Calculated properties

MgTe (P4₂/mnm) (0.5 GPa) was studied in PET-MAD-S 1.6 (machine-learned potential), where its atomic volume equals 34.8 Å³ per atom. Experimentally, MgTe (P63mc) at ambient pressure has a volume of 32.42 Å³/atom (diffraction).
SrCr₂C₂ (I4/mmm) ((001)-plane biaxial strain: +1%, cell clamped out of plane) was studied in PET-OMat-S (machine-learned potential) (remark: without LO-TO splitting), where its ω_max(Γ) equals 578 cm⁻¹.
RbSe₃Br (R3m) was studied in LAK, where its E_f equals -0.50 eV per atom.
Within PBEsol+D3(BJ), TlKF₂ (R3̄m) is found to have an effective mass of electrons of 0.60 m_e.
Within SevenNet-l3i5 (machine-learned potential), La₂O₂Te (P3̄m1) is found to have an atomic volume of 22.8 Å³ per atom. As measured, La2O2Te (I4/mmm) has a volume of 22.26 Å³/atom (diffraction).
BaMg₃SnN₄ (Cm) was studied in PBEsol (remark: doubtful), where its static dielectric constant ε0 equals 19.5.
Ti₂As (P4/nmm) was studied in PBEsol, where its lowest zone-center optical phonon frequency (negative if imaginary) equals 105.7 cm⁻¹.
Cr3Si-type Nb₃Si (ε_[110] = +1%, uniaxial) was studied in MS-PBEl, where its calculated energy gap equals 0.00 eV. When unstrained Nb3Si (Pm-3n) is measured, the band gap is 0 eV (a metal, no gap).
Within PBEsol, TiRuCu₄ (F4̄3m) (at the lattice parameters of TiAgCu₄) is found to have a density of electronic states g(E) within roughly 0.2 eV on either side of the Fermi level of 1.111 states/eV per atom, an unscreened plasma energy averaged over polarisation directions of 2.343 eV and a ρ0λ averaged over transport directions of 16.14 10⁻¹⁶ Ω m².
Ga2NP (P3m1) was studied in LDA, where its atomic volume equals 15.1 Å³ per atom.
Within HSE06, HfCu₂ (P6/mmm) (under biaxial strain of +1.5% in the (0001) plane) is found to have a lowest zone-center optical phonon frequency (negative if imaginary) of 109.8 cm⁻¹.
LiCd2AlS4 (I-42m) was studied in HSE06, where its atomic volume equals 22.6 Å³ per atom.
Within PET-OMat-S (machine-learned potential), ordered In₀.₈Al₀.₂P (Imm2) is found to have a B0 of 63 GPa.
Within r2SCAN, ordered Cd₀.₅Zn₀.₅Te (Pmm2) is found to have a lowest zone-center optical phonon frequency (negative if imaginary) of 28.10 cm⁻¹.
Within SOGGA, Cd4S3Se (Pmm2) is found to have an atomic volume of 25.3 Å³ per atom.
Within RPA@r2SCAN, La₂AlCd (P4/mmm) is found to have an E_f of -0.35 eV per atom.
Within PBEsol, NbPt₂Zn₃ (P4/mmm) is found to have a (ρλ)_ab of 13.57 10⁻¹⁶ Ω m², a ρ0λ along c of 17.93 10⁻¹⁶ Ω m², a ν_VRH of 0.337, an isotropic aggregate VP of 4.601 km/s, an aggregate shear-wave velocity VS of 2.283 km/s and an elastic Debye temperature θD of 312.8 K.
Cu₃AsSe₃S (R3m) was studied in r2SCAN (remark: without LO-TO splitting), where its ω_max(Γ) equals 296 cm⁻¹.
Within HSE06, Zr₂RuHg (P4/mmm) (at the lattice parameters of Zr₂RuZn) is found to have a lowest zone-center optical phonon frequency (negative if imaginary) of 100.2 cm⁻¹.
Within PBEsol+DMFT, LaCoNiAs₂ (I4̄m2) (ε_[001] = -3%, uniaxial) is found to have a largest persistent d-electron local moment in the paramagnet of 0.426 μB, a largest instantaneous d-shell magnetic moment of 1.409 μB and a quasiparticle mass enhancement 1/Z of 1.523.
Hf3Pt2 (C2/m) was studied in PBEsol, where its lattice parameter along the a axis equals 7.821 Å, its lattice constant b equals 4.516 Å, its cell parameter along the c axis equals 5.800 Å, its density equals 15.01 g/cm^3, its avg. NN distance rNN equals 2.722 Å and its average distance d_avg from Hf to the 4 nearest atoms equals 2.757 Å.
NaBa₂TlI₆ (R3) was studied in r2SCAN+D4, where its calculated minimum vertical band gap equals 4.152 eV.
Within r2SCAN, AlB3Sb3As (Cm) is found to have an average distance d_avg from As to the 4 nearest atoms of 2.223 Å and an average distance d_avg from Sb to the 4 nearest atoms of 2.374 Å.
Within r2SCAN, CaGeI4 (C2/m) is found to have an effective mass of electrons of 0.39 m_e.
Mg₂Zr₂Zn (I4/mmm) was studied in HSE06 (remark: doubtful: it includes the strain energy of another functional's geometry), where its E_f equals -0.08 eV per atom.
SrCuSF (P4/nmm) was studied in r2SCAN, where its static dielectric constant ε0 equals 12.5.
ordered Sn₀.₂₅Si₀.₇₅O₂ (P2/m) was studied in r2SCANh, where its calculated energy gap equals 4.89 eV.
Within HSE06, Hf₂CoSn₃ (Cmmm) is found to have a lowest zone-center optical phonon frequency (negative if imaginary) of -83.62 cm⁻¹.
Within PBEsol, ZrTiLiIn (P4mm) (remark: doubtful) is found to have a ρ(300 K) of 39.2 μΩ-cm.
Within HSE06, RbSrMg₄ (F4̄3m) is found to have a calculated energy gap of 0.00 eV.
Within HSE06, AgSn (Amm2) is found to have an atomic volume of 23.3 Å³ per atom.
ZrPt₂Se₅Te (Cm) was studied in DSH+SOC, where its calculated minimum vertical band gap equals 0.771 eV.